Calculated properties

Compound & Symmetry & Case & measured & Theory & Remark & Result \\
\hline
InNbO4 & P-1 & - & - & r2SCAN+rVV10 & doubtful: the cell isn't fully relaxed & ΔE vs. P2/c order 56.28 meV/atom \\
Cd3ZnSe3Te & Pm & - & - & evGW@r2SCAN & - & calculated minimum direct energy gap 1.869 eV \\
Mg2ZnAl & P1, #1 & - & - & PBEsol & - & cell volume per atom 18.5 Å³ per atom \\
TiSi4C5 & R3m, #160 & +2% uniaxial strain along [1-100], other dimensions held & - & GFN1-xTB (tight binding) & - & hole effective mass mh* harmonically averaged over directions 1.289 m₀; energy relative to the unstrained structure 4.989 meV/atom; stress along the uniaxial loading direction (positive for tension) 6.987 GPa \\
Sr2AgO2Cl & R-3m & - & - & PBEsol & - & bulk modulus 55 GPa \\
ScBiO3 & Cc, #9 & at 5 GPa & ScBiO3 (C2) at ambient pressure: volume = 13.73 Å³/atom (diffraction) & PBEsol & - & cell volume per atom 12.9 Å³ per atom \\
Fe2CoPd & I4/mmm, #139 & - & - & PBEsol & - & density of states N(E) averaged over approximately EF ± 0.2 eV 0.923 states/eV per atom; average vF 3.275 10⁵ m/s; near-EF spin polarization -62.37 %; maximum site-projected spin moment 2.675 μB; E_MCA (positive: easy axis, negative: easy plane) 0.077 meV/atom; magnetocrystalline anisotropy energy density (positive for an easy axis) 1.021 MJ/m³ \\
TaHf7N4 & P3m1, #156 & +1.6% biaxial strain in the (0001) plane, other dimensions held & - & mBEEF & - & density of states N(E) averaged over approximately EF ± 0.4 eV 0.541 states/eV per atom \\
Sr2MoAgO6 & C2/m & on the lattice of Ba2MoAgO6 & - & PBEsol & - & density of states N(E) averaged over approximately EF ± 0.2 eV 0.479 states/eV per atom \\
InGa3B3As7 & R3m & - & - & PET-MAD-S 1.6 (machine-learned potential) & - & cell volume per atom 19.4 Å³ per atom \\
C14H6Mn2O6 & P-1, #2 & at 1.5 GPa & C14H6Mn2O6 (P-1) at ambient pressure: volume = 12.14 Å³/atom (150 K, diffraction) & r2SCAN+rVV10 & - & cell volume per atom 10.5 Å³ per atom \\
Pb2SnS3 & I4/mmm, #139 & - & - & HSE06 & - & calculated bandgap energy 0.34 eV \\